Formula	Symmetry	System	experiment	Theory	Remark	Result
CrCoBr4	Cmmm	at 2 GPa	-	GGA-PBEsol	-	spin polarisation of the electronic states near the Fermi level 99.95 %; maximum local spin moment 3.021 Bohr magnetons
cubic ReNiAs	F4̄3m	-	-	MACE-MPA-0 (machine-learned potential)	-	formation energy 0.70 eV atom⁻¹
BiSbSe3	-	sheet	-	HSE06	doubtful	ionization energy 5.96 eV
orthorhombic LiZrNbAg	Pmm2	-	-	LDA	-	mean density of states in a window of roughly ±0.2 eV centred on EF 0.874 states/eV per atom
monoclinic Ti₃MoN₂	C2	-	-	r²SCAN	-	mean density of states in a window of roughly ±0.4 eV centred on EF 0.641 states/eV per atom
ordered HfS₀.₅Se₁.₅	-	sheet	-	PBE0@PBE	-	ionization energy 6.51 eV
orthorhombic Ag₅InSn₂	Pmm2	external pressure of 2 GPa	-	GGA-PBE	-	cell volume per atom 20.0 A^3/atom
rhombohedral LiAgTaNbO₆	R3	+1% axial strain in the [11̄00] direction	-	PET-MAD-S 1.6 (machine-learned potential)	-	E_strain 0.526 meV atom⁻¹; uniaxial stress (tension positive) 1.516 GPa
orthorhombic strontium zirconium oxide (SrZrO₃)	Imma	sheared by +1.2% between the [010] and [001] axes	-	HSE06@PBE	-	calculated energy band gap 5.53 eV
trigonal MoTaSTe₃	P3m1	constrained to the MoVSTe₃ lattice	-	PBE+D3(BJ)	-	mean distance to the closest neighbouring atom 2.630 Å; ⟨d⟩ from the Ta site to its 3 NNs 2.457 Å
Li8SnO6	R-3	-	volume 8.77 Å³/atom (diffraction)	SevenNet-l3i5+D3(BJ) (machine-learned potential)	-	cell volume per atom 8.7 A^3/atom
orthorhombic silicon dioxide (SiO₂)	C222₁	-1% (001) biaxial strain	unstrained SiO2 (P42/mnm): optical gap 8.75 eV (single crystal, 290 K, optical absorption threshold)	HSE06@PBE	-	calculated Eg (direct) 7.564 eV